Compound  Symmetry  System  Method  Remark  Result  experiment
lanthanum yttriate  P-3m1, No. 164  N_O (next to 4 Y), N doping level: 5.56%  GGA-PBEsol  -  lattice constant a 3.790 Å; lattice constant c 11.85 Å; mean distance from the doped site to its 4 nearest neighbours 2.279 Å; change in volume per atom 0.626 %  -
FePtPd2Ni4 intermetallic  P4mm, No. 99  -  r²SCAN  -  density of states within about 0.4 eV of the Fermi level 0.912 states/eV per atom; spin polarisation near the Fermi level -62.72 %; largest spin moment on one atom 3.264 μB  -
4H-metallic silver  P63/mmc, No. 194  -  SCC-DFTB (tight binding)  -  volume 19.3 Å³ per atom  volume 18.04 Å³/atom (diffraction)
Co6Cu intermetallic  R-3m, No. 166  (11-20) facet, thickness t = 3.7 Å  GGA-PBEsol  -  work function 4.47 eV  -
InGa3Se3S  P3m1  neutral Se vacancy (site 1 of 3), 32-atom cell, from the pure elements  PBE+D3  doubtful: it includes the strain energy of another functional's geometry  formation energy 3.00 eV  -
CaZn2AsSb  P3m1, No. 156  (11-20) facet, thickness t = 4.3 Å  r²SCAN  -  ionization potential 4.77 eV  -
Ge2Si5  Cm, No. 8  V_Ge[0] (site 3 of 4), 42-site supercell  GGA-PBEsol  -  calculated gap between filled and empty levels 0.000 eV  -
GaAlP2  R3m  neutral Ga-on-Al antisite, 28-atom cell, from the pure elements  GGA-PBE  -  formation energy 0.13 eV  -
RuCuAl intermetallic  F-43m, No. 216  -  PET-OMAD-S (machine-learned potential)  -  formation energy 0.24 eV per atom  -
thallium titanium selenide TlTi5Se8  C2/m, No. 12  -  r²SCAN  -  density of states within about 0.4 eV of the Fermi level 0.687 states/eV per atom  -
titanium(II) oxide  P-62m, No. 189  (10-10) facet, thickness t = 11.4 Å  GGA-PBE  doubtful: it includes the strain energy of another functional's geometry  surface energy 1.97 J/m²  -
HfTiAs2Br2  Pm  sheet, 1 layer  PBE+D3(BJ)  -  cleavage energy 0.42 J/m²  -
Sc2Pt intermetallic  Pnma, No. 62  (001) facet, thickness t = 12.4 Å  GGA-PBEsol  -  work function 2.49 eV  -
CsGaS2-mC16  -  (100) facet, thickness t = 10.7 Å  PBE+D3(BJ)  -  ionization potential 4.98 eV  -
t-zirconium(IV) oxide  -  -  GGA-PBE  -  lattice constant a 3.621 Å; lattice constant c 5.283 Å; density 5.908 g/cm³; mean distance to the nearest neighbour 2.077 Å; mean distance from Zr to its 4 nearest neighbours 2.077 Å  a = 3.599, c = 5.159 Å (powder X-ray diffraction), density 6.09 g/cm³ (tetragonal, ceramic, Y2O3-stabilised)
orthorhombic germanium(II) sulfide  Pnma, No. 62  2D sheet, 1 ML  vdW-DF-cx  -  electron affinity 3.45 eV  GeS (Pnma): electron affinity 4.11 eV (photoemission ionisation energy minus band gap)
fluorite-type strontium difluoride  -  (311) facet, thickness t = 10.6 Å  PET-MAD-S 1.6 (machine-learned potential)  -  surface energy 1.02 J/m²  SrF2 (fluorite, Fm-3m): surface energy 0.42 J/m² (controlled cleavage)
cadmium copper germanide CdCuGe  Ima2, No. 46  (010) facet, thickness t = 6.3 Å  GGA-PBEsol  -  mean distance to the nearest neighbour 2.563 Å; distance between the film's outermost nuclei 5.077 Å; shortest distance between two atoms 2.436 Å  -
AlCu intermetallic  C2/m, No. 12  (100) facet, thickness t = 11.3 Å  GGA-PBEsol  doubtful  density of states within about 0.2 eV of the Fermi level 0.361 states/eV per atom  -
zinc-blende SiGe  F-43m  Ga substituting for Si, 6.25% Ga  GGA-PBEsol  -  lattice constant a 5.565 Å; mean distance from the doped site to its 4 nearest neighbours 2.434 Å; change in volume per atom 0.423 %  -
K  Im-3m  -  GGA-PBEsol  -  bulk modulus 4 GPa  bulk modulus 3.2 GPa (isothermal)
cobalt germanide Co3Ge2  P-6m2, No. 187  (11-20) facet, thickness t = 3.9 Å  GGA-PBEsol  -  mean distance to the nearest neighbour 2.379 Å; distance between the film's outermost nuclei 2.347 Å; shortest distance between two atoms 2.363 Å  -
MoSeTe  P3m1, No. 156  -  HSE06@PBE  -  calculated smallest direct gap 1.211 eV  -
indium gallium selenide In5GaSe6  -  2D sheet  SCAN  doubtful  electron affinity 4.12 eV  -
ordered Ta0.25Nb0.75Ru  Cmmm, No. 65  (010) facet, thickness t = 17.8 Å  r²SCAN  -  density of states within about 0.2 eV of the Fermi level 0.773 states/eV per atom  -
gallium aluminum arsenide Ga2AlAs3  P3m1, No. 156  (11-20) facet, thickness t = 4.1 Å  GGA-PBE  -  mean distance to the nearest neighbour 2.431 Å; distance between the film's outermost nuclei 2.556 Å; shortest distance between two atoms 2.419 Å  -
scandium indium oxide ScInO3  R3c, No. 161  (11-20) facet, thickness t = 10.8 Å  GGA-PBEsol  -  ionization potential 6.64 eV  -
alpha-titanium  -  (0001) facet, thickness t = 4.6 Å  DFT-LDA  -  work function 4.42 eV  work function 4.45 eV ((0001) face)
Ta6CN5  Amm2  (010) surface, 9.1 Å film  GGA-PBE  -  calculated band gap 0.00 eV  -
tungsten(IV) sulfide  P63/mmc, No. 194  2D sheet, 2-layer-thick film  DFT-LDA  -  electron affinity 4.21 eV  WS2 (R3m): electron affinity 3.62 eV (film, 1 layer, inverse photoemission with UPS)
rock-salt barium monoselenide  Fm-3m, No. 225  (110) facet, thickness t = 14.1 Å  r²SCAN  -  ionization potential 4.06 eV  BaSe (cubic, Fm-3m): ionisation energy 4.7 eV (298 K, photoelectric threshold)
CaHfIrZn intermetallic  F-43m, No. 216  -  RPBE  doubtful: it includes the strain energy of another functional's geometry  formation energy -0.29 eV per atom  -